DFT results

Pt2Ni9Sb (P-3m1)
functional: r²SCAN
volume per atom: 12.1 Å³/atom

WNb11Ga3MnO36 (P1)
functional: r²SCAN
volume per atom: 12.1 Å³/atom

PtAg2S (Cmcm)
functional: r²SCAN
volume per atom: 17.6 Å³/atom

AlCoLu (Pnma)
functional: r²SCAN
volume per atom: 16.9 Å³/atom

Mo3Sb (Pm-3n)
functional: GGA-PBEsol
volume per atom: 16.2 Å³/atom

LaMnSi (P4/nmm)
functional: r²SCAN
volume per atom: 22.2 Å³/atom

Al2TmGe2 (P-3m1)
functional: r²SCAN
volume per atom: 20.2 Å³/atom

GaAs3O9 (P21/c)
functional: r²SCAN
volume per atom: 14.8 Å³/atom

TiIn4Se2S6 (R3m)
functional: r2SCAN+rVV10
volume per atom: 23.6 Å³/atom

Bi2GaIn (I-42d)
functional: r2SCAN+rVV10
volume per atom: 34.6 Å³/atom

Mn2Nd2Ca2O9 (P321)
functional: HSE
volume per atom: 12.5 Å³/atom

WSn3S5 (Pc)
functional: HSE06+D3
volume per atom: 21.3 Å³/atom

Zn5SCl4 (I41/a)
functional: r²SCAN
volume per atom: 32.8 Å³/atom

CaY2O2 (I4/mmm)
functional: r²SCAN
volume per atom: 26.3 Å³/atom

Ta8Ba7O24 (Pm-3m)
functional: r²SCAN
volume per atom: 13.8 Å³/atom

BiHgF8 (P-1)
functional: HSE06+D3
volume per atom: 16.0 Å³/atom

Nb3Al4O14 (P-1)
functional: r²SCAN
volume per atom: 10.3 Å³/atom

Al2Ge2TeO10 (P42/mnm)
functional: r2SCAN+rVV10
volume per atom: 9.4 Å³/atom

B2O3 (Pbcn)
functional: r²SCAN
volume per atom: 7.5 Å³/atom
experimental value: B2O3 (P3121): volume = 9.05 Å³/atom (diffraction)

Ca5Y4Ge10 (Cmmm)
functional: GGA-PBEsol
volume per atom: 22.8 Å³/atom

Li3Zr12O8N8 (P2/m)
functional: r²SCAN
volume per atom: 11.9 Å³/atom

IrPtGe2 (Pmn21)
functional: r²SCAN
volume per atom: 15.9 Å³/atom

Mg3TeSe2 (Cmcm)
functional: r2SCAN+rVV10
volume per atom: 22.2 Å³/atom

MgNiIr (Imma)
functional: GGA-PBEsol
volume per atom: 14.3 Å³/atom

cubic In2Ge2O7
functional: r²SCAN
volume per atom: 10.5 Å³/atom
experimental value: In2Ge2O7 (C2/m): volume = 12.54 Å³/atom (diffraction)

NbNaN2 (R-3m)
functional: HSE
volume per atom: 11.8 Å³/atom

alpha-LiAlO2 (R-3m)
functional: r2SCAN+rVV10
volume per atom: 7.9 Å³/atom
experimental value: LiAlO2 (P41212): volume = 10.52 Å³/atom (diffraction)

Ta17TiMnLi17O36 (Cm)
functional: r²SCAN
volume per atom: 9.5 Å³/atom

GaMgLiP2 (Fdd2)
functional: r²SCAN
volume per atom: 19.0 Å³/atom

TaSc4C4 (C2/m)
functional: r²SCAN
volume per atom: 13.8 Å³/atom

Al2Pt2Co (I4/mmm)
functional: r²SCAN
volume per atom: 13.4 Å³/atom

L12 PtNi3 (Pm-3m)
functional: r²SCAN
volume per atom: 11.9 Å³/atom